Calculated properties

HSE06+D3 predicts that C$_7$Br$_5$N in Pc, #7 has a calculated min. direct gap of 3.919 eV. DFT (r2SCAN) gives Ni$_2$Ce$_3$B$_2$N$_3$ in I4/mmm, #139 a cell volume per atom of 12.8 Å³/atom. In the lab, it shows a volume of 13.01 Å³/atom (diffraction). optB88-vdW gives AlHf$_4$C$_2$Se in P-6m2, #187 (+1.5% biaxial strain in the (0001) plane, other dimensions held) a mean density of states in a window of roughly ±0.2 eV centred on E$_F$ of 0.201 states/eV per atom. PET-MAD-S 1.6 (machine-learned potential) gives AgLiB$_2$S$_4$ in I-4, #82 a cell volume per atom of 15.5 Å³/atom. PET-OMat-S (machine-learned potential) predicts that AlMg$_8$ in I4/mmm, #139 (remark: without LO-TO splitting) has a maximum zone-center phonon frequency (no LO-TO splitting) of 242 cm⁻¹. DFT (PBEsol) predicts that Pd$_2$Ni$_2$Fe$_7$Mn$_3$ in P4mm, #99 (remark: doubtful: the cells may be in different spin or electronic states, so their differences needn't come from the stated change) has a largest single-site spin moment (m$_{max}$) of 2.719 μB. SevenNet-0 (machine-learned potential) gives Ga$_4$Mn$_3$TiCo$_8$ in Pm-3m, #221 (remark: without LO-TO splitting) a maximum zone-center phonon frequency (no LO-TO splitting) of 263 cm⁻¹. DFT-LDA predicts that C$_4$H$_{10}$O in P1, #1 has a cell volume per atom of 6.6 Å³/atom. Measurements on it find a volume of 7.99 Å³/atom (110 K, diffraction). DFT (r2SCAN) predicts that Pd6AuCu2Sn3 in Pmmm (-1.5% biaxial strain in the (010) plane) (remark: without LO-TO splitting) has a maximum zone-center phonon frequency (no LO-TO splitting) of 203 cm⁻¹. DFT (r2SCAN) gives Al2B3P4As in R3m (-3% biaxial strain in the (0001) plane) an E(ε) − E(0) of 24.62 meV atom⁻¹ and an average in-plane normal stress (+ tensile, − compressive) of -8.907 GPa. PET-OMat-S (machine-learned potential) gives SnRhTiLi in F-43m, #216 a cell volume per atom of 15.6 Å³/atom. SCAN gives NiPt$_2$Hf$_3$Si$_3$ in Imm2, #44 a calculated min. direct gap of 1.096 eV. RPA@r²SCAN predicts that NbS in I4$_1$md, #109 has an enthalpy of formation of -1.13 eV per atom. hybrid DFT (HSE06) predicts that Mo$_4$Cr$_3$Nb$_2$ in P-3m1, #164 has an enthalpy of formation of 0.44 eV per atom. SevenNet-l3i5 (machine-learned potential) gives FeWV$_6$ in P4/mmm, #123 a cell volume per atom of 13.4 Å³/atom. LAK predicts that Sn$_3$Cu$_3$Ag$_4$Ni$_2$ in P3m1, #156 has a mean density of states in a window of roughly ±0.4 eV centred on E$_F$ of 0.354 states/eV per atom. r²SCAN+rVV10 predicts that V2TaNbO8 in Cmm2 (spins alternating (110) planes) (remark: doubtful: it includes the strain energy of another functional's geometry) has a relative energy vs. FM start of 265.8 meV per V atom. DFT (r2SCAN) predicts that A15 AlMo$_3$ in Pm-3n, #223 (+1.5% biaxial strain in the (111) plane) (remark: doubtful: the average over energy may be far from the value at the Fermi level itself, and can even change the other way) has a mean density of states in a window of roughly ±0.2 eV centred on E$_F$ of 0.460 states/eV per atom. DFT (PBEsol) predicts that TiFe3Al2 in P4/mmm (-3.6% biaxial strain in the (001) plane) has a magnetization M of 0.20 μB per atom. DFT (PBEsol) gives TlHgRbCl$_6$ in P312, #149 (on the lattice of CsHgTlCl6) a Hill-averaged shear modulus G$_H$ of 3.45 GPa, a Young's modulus E in the Hill approximation of 9.34 GPa, an elastic stiffness constant C$_{11}$ of 21.97 GPa, an elastic stiffness constant C$_{12}$ of 14.13 GPa and an elastic stiffness constant C$_{13}$ of 5.59 GPa. BEEF-vdW gives Co2FeSi in Fm-3m a magnetization M of 1.38 μB per atom. Experiment gives Co2FeSi (Fm-3m) a saturation moment per atom of 1.482 μB (powder, 4.2 K, SQUID magnetometry). DFT (r2SCAN) predicts that HgEu$_2$SeTe$_2$ in I4/mmm, #139 has a mean density of states in a window of roughly ±0.2 eV centred on E$_F$ of 1.532 states/eV per atom, a spin polarization near the Fermi level of 89.28 % and a largest single-site spin moment (m$_{max}$) of 6.417 μB. optB86b-vdW gives MnSO$_4$ in Cmcm, #63 a largest single-site spin moment (m$_{max}$) of 4.532 μB. Experimentally, it has an ordered moment of 4.8 μB (for Mn, at 4.2 K, by neutron diffraction, on a polycrystal). DFT (r2SCAN) predicts that PdSiTe in Pca2$_1$, #29 (+2% biaxial strain in the (100) plane) has a distance from Te to its farthest first-shell neighbor of 2.890 angstrom and an ε$_{zz}$ (z normal to the (100) plane) of -1.113 %.